formula  symmetry  system  observed  functional  remark  calculated band gap [eV]
SrPbTi2O6  Imm2  -  Pb0.5Sr0.5TiO3 (alloy): optical gap = 3.55 eV (film)  HSE06  doubtful: the step to a band edge, which was taken from another method's bands, may not hold here  3.6
CoPd5Br2  -  isolated sheet  -  HSE06  -  0.0
AlNbBi2Cl2  P2/m  -  -  LDA  -  0.0
GeS2  I-42d  -  GeS2 (phase not stated): band gap = 3.4 eV  HSE06@PBE  -  3.6
InGa5N6  Cm  +1% uniaxial strain along [100]  -  PBE+D3(BJ)  -  1.3
NaBiHf2O6  Fm-3m  in the NaBiTi2O6 lattice  -  PBEsol  -  1.5
Ca3CdO4  Cmmm  uniaxial strain ∥ [100]: -1.5%, transverse dimensions constant  -  PBEsol  -  2.7
In3GaS6  R3  under uniaxial strain of +1.5% in the [11-20] direction  -  LDA  -  0.0
3C-SiC  F-43m  -  band gap = 2.23 eV (3C, 298 K, indirect)  PBE0  -  3.2
MgZn3O4  Pm  6 GPa  MgZn3O4 (alloy, P63mc): band gap = 3.83 eV (film, optical absorption)  GW (G0W0@PBE)  -  2.6
W3MoO12  I4mm  (001)-plane biaxial strain: +0.5%  -  HSE06@PBE  -  2.0
C  -  isolated sheet, +1% in-plane uniaxial strain perpendicular to the shortest lattice vector  -  HSE03  -  0.0